First-principles data

Crystal & Space group & Theory & Calculated band gap [eV] & measured \\
\hline
In2BaO4 & P2_1/c, #14 & r²SCANh & 2.66 & band gap = 2.8 eV (monoclinic, powder, diffuse reflectance) \\
ordered Mg0.25Hg0.75Pt & I4/mmm, #139 & HSE06 & 0.00 & - \\